Simulation summary

zinc sulfide ZnS2 (Pa-3, no. 205) by LDA → volume 16 Å³/atom
tiemannite (HgSe), based on the r²SCAN-rVV10 crystal structure by mBJ → calculated least direct gap 0.08 eV [observed: band gap 0.0 eV (zero-gap material)]
LaRu4Sb12 (Im-3) by HSE06 → bulk modulus 111 GPa [observed: bulk modulus 98 GPa (filled skutterudite)]
V6O13 (C2/m) by HSE06 → volume 11 Å³/atom [observed: volume 11.49 Å³/atom (diffraction)]
B2 IrAl (Pm-3m, no. 221) by r2SCAN → volume 13 Å³/atom
LaOs2 (P63/mmc) by r2SCAN → spin moment of Os 0.00 μB
CaCl2-type CaBr2 (Pnnm) by vdW-DF2 → formation energy -2.2 eV/atom [observed: formation enthalpy -682.8 kJ/mol, or -2.359 eV/atom]
magnetite (Fe3O4) by r2SCAN+rVV10 (remark: without LO-TO splitting) → highest zone-center phonon 669 cm-1 [observed: highest zone-centre phonon 670 cm⁻¹ (cubic spinel (above Verwey transition), single crystal, 150 K, polarized Raman scattering)]
zirconium boride ZrB12 (Fm-3m, no. 225) by optB86b-vdW → isotropic shear modulus 205 GPa, isotropic Young's modulus 475 GPa, isotropic Poisson's ratio 0.160, elastic constant C11 434 GPa, elastic constant C12 133 GPa, elastic constant C13 133 GPa [observed: C11 443 GPa (low-temperature measurement), C12 129 GPa (low-temperature measurement)]
celestine (SrSO4) by PBE → electronic permittivity 2.76
rock salt YbP by AM05 → isotropic shear modulus 43.1 GPa, isotropic Young's modulus 108 GPa, isotropic Poisson's ratio 0.253, elastic constant C11 189 GPa, elastic constant C12 14.7 GPa, elastic constant C13 14.7 GPa [observed: C11 270.3 GPa (NaCl structure, single crystal, Brillouin scattering), C12 150.4 GPa (NaCl structure, single crystal, Brillouin scattering)]
europium sulfide Eu3S4 (I-43d, no. 220) by BLYP → magnetic moment 2.7 μB/atom
iridarsenite (IrAs2) (P21/c, no. 14) by PBE+D3 → lattice constant a 6.066 Å, lattice constant b 6.090 Å, lattice constant c 6.179 Å, cell angle β 113.16 degrees [observed: a = 6.055, b = 6.072, c = 6.159 Å (powder, on the paper's own axes)]
almandine (Fe3Al2Si3O12) by r2SCAN → lattice constant a 11.516 Å [observed: a = 11.526 Å (almandine)]
Mn7SiO12 (I41/acd, no. 142) by PBE0 → lattice constant a 9.436 Å, lattice constant c 18.652 Å [observed: a = 9.432, c = 18.703 Å (braunite, single crystal, X-ray diffraction)]
ferroelectric LiTaO3 (R3c) by SCAN → volume 10 Å³/atom [observed: volume 10.57 Å³/atom (293 K, diffraction)]